Ba3In2O6 (barium indium oxide) (space group I4/mmm, tetragonal), +1.5% uniaxial strain along [100] by PET-OMAD-S (machine-learned potential) -> cell volume per atom 17.2 Å³ per atom [experiment: unstrained Ba3In2O6 (I4/mmm): volume 17.29 Å³/atom (diffraction)]
C20Br14N4 (space group P-1), at 3 GPa by HSE12 -> calculated band gap Eg 2.14 eV
HfH2Se2 (space group C2/m) by rev-vdW-DF2 -> cell volume per atom 21.4 Å³ per atom
SrTa4O11 (space group P6322), +2% uniaxial strain along [1-100] by HSE03 -> calculated band gap Eg 4.76 eV
GaBN2 (space group P-4m2, tetragonal), +1% uniaxial strain along [110] by SCAN+rVV10 -> cell volume per atom 8.4 Å³ per atom
ZnGaSnSb3 (zinc gallium tin antimonide) (space group Imm2, orthorhombic) by DFT (LDA) -> mean density of states in a window of roughly ±0.2 eV centred on EF 0.047 states/eV per atom
HfSnW2O10 (hafnium tin tungsten oxide) (space group Cm, monoclinic) by DFT-r2SCAN -> calculated band gap Eg 0.82 eV
antifluorite magnesium stannide (space group Fm-3m, cubic) by PET-OMat-S (machine-learned potential) -> min. optical phonon freq. at Γ (imag. as negative) 174.5 cm-1
Sc4Ag2ZnAl intermetallic (space group R-3m, rhombohedral) by RPA@r2SCAN -> formation enthalpy -0.33 eV atom⁻¹
ordered InAs0.875Sb0.125 (space group P-4m2, tetragonal) by r2SCAN+SOC -> cell volume per atom 29.3 Å³ per atom
Li2Ge2Te3 (space group C2/m, monoclinic) by DFT-HSE06 -> calculated band gap Eg 1.21 eV
HgZn3S3Te (space group P3m1) by DFT (LDA) (remark: doubtful: it includes the strain energy of another functional's geometry) -> formation enthalpy -0.52 eV atom⁻¹
MgCd3Hf4N8 (magnesium cadmium hafnium nitride) (space group C2, monoclinic) by DFT-HSE06 -> calculated Eg^dir 3.042 eV
Ag5Zn3 (space group Amm2) by DFT-PBEsol -> cell volume per atom 15.6 Å³ per atom
Sc2Al2B3N7 (space group Imm2, orthorhombic) by DFT-PBEsol -> min. optical phonon freq. at Γ (imag. as negative) -110.3 cm-1
RhCu7 (space group Fm-3m), +2% biaxial strain in the (001) plane, other dimensions held by DFT (LDA) -> mean density of states in a window of roughly ±0.2 eV centred on EF 0.458 states/eV per atom, elastic strain energy 11.18 meV/atom, half-trace of the in-plane stress tensor (compression negative) 7.582 GPa